Calculated properties

Br6 Cs1 Sb1 (R-3, no. 148) | r2SCAN | atomic volume: 36.1 Å^3/atom
Ba3ZnAl2Si3 (P-62m) | r2SCAN | E$_f$: -0.48 eV atom⁻¹
NiTi3Te6 (P-31c), no spin | r2SCAN | crystal density: 6.63 g/cm3 | cohesive energy: 3.93 eV atom⁻¹ | N(E$_F$): 0.524 per eV per atom
Au2 Pb1 Se2 (I4$_1$/amd, no. 141) | r2SCAN+rVV10 | atomic volume: 25.5 Å^3/atom
Ag1 Pa1 Se3 (Cmc2$_1$, no. 36) | r2SCAN+D4 | E$_f$: -1.10 eV atom⁻¹
CoO(OH) (Pmn21) | r2SCAN | atomic volume: 6.8 Å^3/atom; vs experiment: CoO(OH) (P63/mmc): volume = 7.77 Å³/atom (diffraction)
F3 Fe1 Na1 (Cmcm, no. 63) | PBE | theoretical E$_g$: 0.35 eV
O6 Si1 Ti2 (Fdd2, no. 43) | r2SCAN | theoretical E$_g$: 3.39 eV